Simulation summary

| Compound | Symmetry | Case | Functional | Remark | Result | observed |
|---|---|---|---|---|---|---|
| Hf3ZrS7Se | P3m1 | neutral missing sulfur atom (site 4 of 7), 36-atom cell | r²SCAN+D3(BJ) | - | mean outward relaxation of the nearest neighbours around the defect 0.336 Å; maximum host-atom displacement 0.354 Å | - |
| Ca3Ga4Al2 | C2/m | (010) face, 8.8 Å film | HSEsol | - | electron work function 3.9 eV | - |
| YNi4Ga6 | P-6m2 | neutral antisite nickel on the gallium sublattice (12-fold site), 33-atom cell, from the pure elements | PBEsol | - | formation enthalpy 0.6 eV | - |
| Ba2Mg4Sn3Sb | P-4m2 | germanium replacing antimony, 1 in 4 | r2SCAN | - | a 4.947 Å; lattice constant c 11.93 Å; average bond length at the dopant site (4 nearest neighbors) 2.791 Å; atomic volume change ΔΩ/Ω0 -1.020 % | - |
| RaAg2SiSe4 | I222 | - | r2SCAN | - | mh* (harmonic average over directions) 0.390 m₀ | - |
| La2FeNiGe4 | Amm2 | neutral Ni vacancy, 32-atom cell, from the pure elements | MACE-MPA-0 (machine-learned potential) | - | formation enthalpy 1.1 eV | - |
| ZrAuCu | I4mm | (100) face, 3.4 Å film | PBEsol | - | specific surface energy 1.9 J/m2 | - |
| Ag2In2GeO6 | C2/m | - | HISS | - | electron effective mass 0.39 m₀ | - |
| RuCo2Al3 | P4/mmm | (110) face, 4.1 Å film | HSE12 | doubtful | maximum atom-resolved spin moment 1.748 Bohr magnetons | - |
| CaAu2Si2 | I4/mmm | neutral missing gold atom, 25-atom cell | r2SCAN | - | mean outward relaxation of the nearest neighbours around the defect 0.041 Å; maximum host-atom displacement 0.163 Å | - |
| ZrNiB4 | Cmmm | - | HSE06 | - | DOS near EF (about ±0.4 eV) 0.222 states/eV per atom | - |
| PdAgF4 | - | (100)-oriented film, about 11 Å thick ({110} on the underlying tetragonal axes), with Cl for the outermost F | HSE03 | - | electron work function 6.2 eV | - |
| Cd5ZnS3Te3 | Cm | indium replacing cadmium (site 2 of 5), 1 in 15 | PBEsol | - | calculated maximum gap around the Fermi energy 0.371 eV; calculated electronic gap between occupied and empty levels 0.000 eV | - |
| L12 MnNi3 | Pm-3m | Ti substituting for Mn, 1 in 8 | PBEsol | - | DOS near EF (about ±0.4 eV) 1.061 states/eV per atom; spin polarisation in the vicinity of the Fermi level 13.80 %; total spin moment per cell 32.11 Bohr magnetons; maximum atom-resolved spin moment 3.136 Bohr magnetons | - |
| In2Sn5 | Immm | (010) face, 11.2 Å film | HSE06 | - | electron work function 4.1 eV | - |
| Bi2Sb2S2TeSe3 | Cm | - | LDA | doubtful: it includes the strain energy of another functional's geometry | ΔEf -0.3 eV per atom | - |
| CoCu2Al4 | - | (100)-oriented film, about 12 Å thick (on the ordered crystal's own axes) | r2SCAN | - | electron work function 4.2 eV | - |
| NbSe2I2 | C2/m | free-standing 2D crystal, 1 layer | HSE06+D3 | - | calculated energy band gap 2.0 eV | - |
| Ni3CuAl4 | Pmmm | germanium replacing aluminum (next to 8 Ni), 1 in 16 | r²SCAN-L | doubtful: it includes the strain energy of another functional's geometry | energy of substitution 1.4 eV | - |
| KHBr2 | P63/mmc | neutral hydrogen interstitial, 32-atom cell | r²SCAN+D3(BJ) | - | total spin moment per cell 1 Bohr magnetons; maximum atom-resolved spin moment 0.419 Bohr magnetons | - |
| Pd2AuCu3 | P4/mmm | (110) face, 8.6 Å film | PET-OMAD-S (machine-learned potential) | - | specific surface energy 1.4 J/m2 | - |
| β-PbO2 | - | strontium replacing lead, 1 in 8 | rSCAN | - | total spin moment per cell 2.074 Bohr magnetons; maximum atom-resolved spin moment 0.472 Bohr magnetons | - |
| CsCl-type ThSe | - | (110) face, 10.2 Å film | HSEsol | - | electron work function 2.3 eV | - |
| HfRhCuAl | F-43m | - | PBEsol | - | bulk modulus K 173 GPa | - |
| RbNaCuAs | P21/m | neutral missing arsenic atom, 32-atom cell, from the pure elements | r2SCAN | - | formation enthalpy 3.7 eV | - |
| Sb2Se2Te | R3m | nickel replacing antimony (next to 3 Se and 3 Te), 1 in 14 | r2SCAN | doubtful: it includes the strain energy of another functional's geometry | energy of substitution 0.6 eV | - |
| La4Zn2In | R-3m | - | PBEsol | - | ΔEf -0.2 eV per atom | - |
| Ga2TeS | - | silicon replacing gallium (next to 1 Ga, 1 S and 2 Te) in a sheet, 1 in 16 | LDA | doubtful | energy of substitution 1.3 eV | - |
| HfTa5Mn6 | Cmmm | (010) face, 19.4 Å film | optPBE-vdW | doubtful: it includes the strain energy of another functional's geometry | specific surface energy 3.0 J/m2 | - |
| V5Au | Cmmm | (100) surface, 8.7 Å film | r²SCAN+SOC | doubtful: it includes the strain energy of another functional's geometry | specific surface energy 2.6 J/m2 | - |
| Sr2CuO3 | Immm | carbon replacing oxygen (next to 1 Cu), 1 in 15 | r2SCAN | - | a 3.561 Å; lattice parameter b 3.937 Å; lattice constant c 12.60 Å; mean shortest interatomic distance from the doping site 1.810 Å; atomic volume change ΔΩ/Ω0 1.764 % | - |
| smirnite (Bi2TeO5) | - | - | LDA | - | calculated maximum gap around the Fermi energy 2.165 eV; calculated electronic gap between occupied and empty levels 2.165 eV | band gap 3.21 eV |